Calculated properties

* Mo<sub>2</sub>RhCu in P4mm: PET-OMat-S (machine-learned potential) atomic volume 14.5 Å³/atom
* B<sub>2</sub>AsSb in R3m: DFT-PBEsol lattice parameter a 3.540 Å, lattice constant c 17.37 Å, crystal density 5.768 g/cm^3, avg. NN distance r<sub>NN</sub> 2.113 Å, minimum first-shell distance around B 2.052 Å, maximum first-shell B–neighbour separation r<sub>max</sub> 2.270 Å
* C15 HfZn2 in Fd-3m, -0.8% biaxial strain in the (001) plane: DFT (LDA) atomic volume 14.8 Å³/atom [lab value: unstrained HfZn2 (Fd-3m): volume = 16.34 Å³/atom (diffraction)]
* 2H-zinc sulfide, biaxial ε<sub>∥</sub> = +1.5%, (0001) plane: DFT-PBEsol lattice parameter a 3.838 Å, lattice constant c 6.149 Å, crystal density 4.126 g/cm^3, avg. NN distance r<sub>NN</sub> 2.328 Å, minimum first-shell distance around Zn 2.328 Å, maximum first-shell Zn–neighbour separation r<sub>max</sub> 2.338 Å [lab value: unstrained ZnS (2H wurtzite, P63mc): a = 3.823, c = 6.256 Å (pure end member of linear composition fit); unstrained ZnS (wurtzite 2H, P63mc): density = 4.09 g/cm³ (X-ray density)]